Calculated properties

formula & symmetry & case & functional & result & measured \\
\hline
ZnNiGaO4 & Imma & - & r²SCAN & lattice constant a 5.910 Å; lattice constant b 5.919 Å; lattice constant c 8.036 Å & - \\
TlGeVCl6 & No. 149 & - & r²SCAN & lattice constant a 6.527 Å; lattice constant c 6.990 Å & - \\
PtAl8 & No. 139 & - & r²SCAN & lattice constant a 8.406 Å; lattice constant c 3.947 Å & - \\
Ba3SbO6 & No. 148 & - & r²SCAN & lattice constant a 6.390 Å; lattice constant c 14.86 Å & - \\
Sr2AlO4 & No. 139 & - & r²SCAN & lattice constant a 3.785 Å; lattice constant c 12.52 Å; density 4.927 g/cm³; mean distance to the nearest neighbour 2.086 Å; shortest distance between two atoms 1.893 Å & - \\
CaAg2C2O6 & No. 148 & - & r²SCAN & lattice constant a 5.193 Å; lattice constant c 17.73 Å & - \\
RbSr2O6I & No. 148 & bromine at the iodine position, 1 of 4 replaced & r²SCAN & lattice constant a 6.266 Å; lattice constant c 14.28 Å; mean distance from the doped site to its 6 nearest neighbours 1.802 Å; change in volume per atom -2.029 % & - \\
In3Al2P5 & No. 12 & - & r²SCAN & lattice constant a 12.51 Å; lattice constant b 3.757 Å; lattice constant c 9.260 Å & - \\
CaRuO3 & R-3c & - & PBEsol & lattice constant a 5.481 Å; lattice constant c 12.85 Å; density 5.636 g/cm³; mean distance to the nearest neighbour 2.028 Å; shortest distance between two atoms 1.971 Å & - \\
Cd3SSe2 & No. 157 & nitrogen at the selenium position (site 2 of 2), dopant: N, 8.33% & r²SCAN & lattice constant a 7.329 Å; lattice constant c 6.939 Å; mean distance from the doped site to its 4 nearest neighbours 2.192 Å; change in volume per atom -3.231 % & - \\
HfRuCo2B & No. 10 & carbon at the boron position, 1 of 6 replaced & PBEsol & lattice constant a 3.841 Å; lattice constant b 3.841 Å; lattice constant c 4.037 Å; mean distance from the doped site to its 6 nearest neighbours 1.914 Å; change in volume per atom -0.441 % & - \\
MnP-type palladium monogermanide & - & - & r²SCAN & lattice constant a 5.765 Å; lattice constant b 3.568 Å; lattice constant c 6.276 Å; density 9.212 g/cm³; mean distance to the nearest neighbour 2.493 Å; mean distance from Pd to its 10 nearest neighbours 2.741 Å & a = 5.8, b = 3.5 Å (powder, X-ray diffraction, on the paper's own axes) \\